DFT results

Br2 P1 Pb1 Sc1 (space group P-6m2)
functional: HSEsol
theoretical E_g: 1.63 eV

As1 F6 K1 Rb2 (space group Fm-3m), lattice fixed to that of Rb2KInF6
functional: mBJ
harmonic mean of the directional hole effective masses: 3.073 m_e

Cl2 H1 Na1 Zn1 (space group Pmmm), pressure: 20 GPa
functional: GGA-PBE
longest Zn bond length in the first coordination shell: 1.586 Å
change in cell volume: -24.09 %

orthorhombic NiSi (space group Pnma), ε_biax = -1.5% in the (100) plane, all other strains zero
functional: GGA-PBE
average distance from each atom to its closest neighbor: 2.274 Å
shortest center-to-vertex distance in the Ni coordination polyhedron: 2.274 Å
longest Ni bond length in the first coordination shell: 2.689 Å

Ba1 O6 Sn1 Sr1 Zr1 (space group F-43m), uniaxially strained by +3% along [001], zero transverse strain
functional: PET-OMat-S (machine-learned potential)
strain energy per atom: 10.05 meV per atom
uniaxial stress σ (positive in tension): 6.992 GPa

B1 NbC
functional: r²SCAN
density of states N(E) averaged over approximately E_F ± 0.2 eV: 0.354 states/eV per atom
average v_F: 8.416 10⁵ m/s
Voigt–Reuss–Hill shear modulus: 211.8 GPa
E_Hill: 518.3 GPa
elastic stiffness constant C11: 676.2 GPa
elastic stiffness constant C12: 130.7 GPa
experimental value: shear modulus = 200 GPa (cubic, 293 K), Young's modulus = 580 GPa, C11 = 620 GPa (rock salt, single crystal), C12 = 200 GPa (rock salt, single crystal)

Cu4 Li3 Nb1 O8 (space group C2/m), uniaxially strained by -2.4% along [001]
functional: GGA-PBEsol
density of states N(E) averaged over approximately E_F ± 0.4 eV: 0.248 states/eV per atom
spin polarization P close to the Fermi level: -1.18 %
maximum site-projected spin moment: 0.532 μ_B
strain energy per atom: 2.960 meV per atom
uniaxial stress σ (positive in tension): -4.036 GPa

C6 Y1 (space group Pm-3m)
functional: SevenNet-l3i5 (machine-learned potential)
V/N: 9.2 Å3/atom

C2 Ge1 Re4 Sn1 Y2 (space group Amm2)
functional: SCAN
remark: doubtful: it includes the strain energy of another functional's geometry
heat of formation: -0.22 eV atom⁻¹

Al1 Ga1 N2 (space group P3m1)
functional: GGA-PBEsol
calculated density: 4.741 g/cm3
average distance from each atom to its closest neighbor: 1.909 Å
unit-cell parameter a: 3.146 Å
unit cell dimension c: 5.096 Å
mean distance between the aluminum site and the 4 closest atoms: 1.904 Å

Mg1 O3 Zn2 (space group P3m1), biaxially strained by -1.5% in the (10-10) plane
functional: PET-OMat-S+D3(BJ) (machine-learned potential)
strain energy per atom: 2.989 meV per atom
average in-plane normal stress (+ tensile, − compressive): -2.584 GPa

delafossite CuAlO2 (space group R-3m)
functional: GGA-PBE
static dielectric constant: 9.6
experimental value: static permittivity = 5.5 (single crystal, along c, polarized infrared reflectance)

Ca1 Hf4 O12 Sn2 Sr1 (space group I4/mmm)
functional: r²SCAN
remark: doubtful: it includes the strain energy of another functional's geometry
heat of formation: -3.06 eV atom⁻¹

Hg1 S1 Se1 Zn1 (space group P3m1), pressure: 1.5 GPa
functional: GW (G₀W₀@PBE)
theoretical E_g: 0.86 eV

GaSe (space group C2/m)
functional: r2SCAN+D3(BJ)
V/N: 25.1 Å3/atom
experimental value: GaSe (P63/mmc): volume = 24.13 Å³/atom (diffraction)

O3-NaRhO2, biaxially strained by -1.5% in the (0001) plane
functional: GGA-PBEsol
theoretical direct band gap: 1.353 eV
experimental value: unstrained NaRhO2 (R-3m): band gap = 1.8 eV (298 K, UV-vis diffuse reflectance)

Sr2RuNbO6 (space group P4/mmm)
functional: SCAN
net spin moment: 0.12 μ_B/atom

Ga3AlP3Sb (space group P3m1), +3% biaxial strain in the (10-10) plane, other dimensions held
functional: GGA-PBEsol
theoretical E_g: 0.00 eV

Sr2HfPbO6 (space group I4/m)
functional: GGA-PBEsol
heat of formation: -2.65 eV atom⁻¹

1T-SnSe2 (space group P-3m1), uniaxially strained by +1.5% along [1-100]
functional: PBE+D3(BJ)
V/N: 25.6 Å3/atom
experimental value: unstrained SnSe2 (P-3m1): volume = 25.73 Å³/atom (diffraction)

BN (space group Fmm2), +1% uniaxial strain along [010]
functional: rev-vdW-DF2
remark: without LO-TO splitting
maximum zone-center phonon frequency (no LO-TO splitting): 1342 cm⁻¹
experimental value: unstrained BN (hexagonal, AA' stacking, P63/mmc): highest zone-centre phonon = 1366 cm⁻¹ (Raman spectroscopy)

Al2 Co1 Ir1 (space group Fm-3m), uniaxially strained by -1% along [111]
functional: MACE-MPA-0 (machine-learned potential)
strain energy per atom: 1.352 meV per atom
uniaxial stress σ (positive in tension): -3.429 GPa

cotunnite HfO2 (space group Pnma), biaxially strained by -2.25% in the (100) plane
functional: r²SCAN
longest O bond length in the first coordination shell: 2.295 Å
strain along the (100) plane normal: 1.760 %

cubic BaTiO3 (space group Pm-3m), +1% uniaxial strain along [110]
functional: GGA-PBEsol
remark: doubtful
harmonic mean of the directional hole effective masses: 1.133 m_e